LiMgPt₂Sb₂ in R3m | r²SCAN | modulus of volume elasticity: 99 GPa | modulus of elasticity in shear: 30 GPa | Young's modulus E: 82 GPa
KAcO₂ in P6₃/mmc | r²SCAN | modulus of volume elasticity: 61 GPa | modulus of elasticity in shear: 26 GPa | Young's modulus E: 69 GPa
YNi₂Si₂ in I4/mmm | r²SCAN | modulus of volume elasticity: 140 GPa | modulus of elasticity in shear: 61 GPa | Young's modulus E: 161 GPa
CsCuO in Cmcm | r2SCAN+rVV10 | modulus of volume elasticity: 24 GPa | modulus of elasticity in shear: 8 GPa | Young's modulus E: 21 GPa
Na4Si3B3O12Cl in P-43n | r2SCAN+rVV10 | modulus of volume elasticity: 99 GPa | modulus of elasticity in shear: 47 GPa | Young's modulus E: 121 GPa
Nb2B2C in R-3m | r2SCAN+rVV10 | modulus of volume elasticity: 306 GPa | modulus of elasticity in shear: 199 GPa | Young's modulus E: 490 GPa
NaAuSn in Pnma | r²SCAN | modulus of volume elasticity: 51 GPa | modulus of elasticity in shear: 19 GPa | Young's modulus E: 50 GPa
ZrNb₃C₄ in P3̄m1 | r²SCAN | modulus of volume elasticity: 288 GPa | modulus of elasticity in shear: 170 GPa | Young's modulus E: 426 GPa
CoBe₂ in I4/mmm | r²SCAN | modulus of volume elasticity: 179 GPa | modulus of elasticity in shear: 125 GPa | Young's modulus E: 304 GPa
Ca₃Mg in Pm3̄m | r2SCAN+rVV10 | modulus of volume elasticity: 21 GPa | modulus of elasticity in shear: 10 GPa | Young's modulus E: 26 GPa
Cs₂TlIrBr₆ in Fm3̄m | r²SCAN | modulus of volume elasticity: 21 GPa | modulus of elasticity in shear: 9 GPa | Young's modulus E: 24 GPa
Y3SnC in Pm-3m | r²SCAN | modulus of volume elasticity: 87 GPa | modulus of elasticity in shear: 68 GPa | Young's modulus E: 161 GPa
TaRe in Pm3̄m | r²SCAN | modulus of volume elasticity: 299 GPa | modulus of elasticity in shear: 160 GPa | Young's modulus E: 407 GPa
MgNb2S4 in Pm | r²SCAN | modulus of volume elasticity: 91 GPa | modulus of elasticity in shear: 62 GPa | Young's modulus E: 151 GPa
Cs2HfCl6 in P-3m1 | r²SCAN | modulus of volume elasticity: 14 GPa | modulus of elasticity in shear: 8 GPa | Young's modulus E: 19 GPa
ReB2-type OsB₂ | PBEsol | modulus of volume elasticity: 342 GPa | modulus of elasticity in shear: 198 GPa | Young's modulus E: 498 GPa [experiment: OsB2 (Pmmn): bulk modulus 343 GPa (equation of state), Young's modulus 410 GPa (polycrystal, nanoindentation)]
Ba(BH₄)Br in R3m | r2SCAN+rVV10 | modulus of volume elasticity: 23 GPa | modulus of elasticity in shear: 9 GPa | Young's modulus E: 25 GPa
Na₂ZnSiSe₄ in I4̄2m | r2SCAN+rVV10 | modulus of volume elasticity: 34 GPa | modulus of elasticity in shear: 17 GPa | Young's modulus E: 44 GPa
Hg₃Te₂I₂ in C2 | r2SCAN+rVV10 | modulus of volume elasticity: 19 GPa | modulus of elasticity in shear: 7 GPa | Young's modulus E: 18 GPa
Pt₃Bi₂Te₂ in R3̄m | r2SCAN+rVV10 | modulus of volume elasticity: 66 GPa | modulus of elasticity in shear: 26 GPa | Young's modulus E: 68 GPa
CsWO₂(AsO₄) in Fddd | r²SCAN | modulus of volume elasticity: 48 GPa | modulus of elasticity in shear: 26 GPa | Young's modulus E: 66 GPa
BaTh2Pd3P3 in P-6m2 | r²SCAN | modulus of volume elasticity: 105 GPa | modulus of elasticity in shear: 40 GPa | Young's modulus E: 106 GPa
HfTaB4 in Immm | r²SCAN | modulus of volume elasticity: 286 GPa | modulus of elasticity in shear: 232 GPa | Young's modulus E: 548 GPa
Sc3BeAl3Ge2 in P-62m | r²SCAN | modulus of volume elasticity: 98 GPa | modulus of elasticity in shear: 72 GPa | Young's modulus E: 174 GPa